DFT results

TaPt3TeSe7 in Pm, #6
functional: rVV10
cell volume per atom: 23.5 Å^3/atom

willemite-II Si3N4 in I-43d, #220
functional: GFN1-xTB (tight binding)
cell volume per atom: 10.4 Å^3/atom
expt.: Si3N4 (P63/m): volume = 10.39 Å³/atom (150 K, diffraction)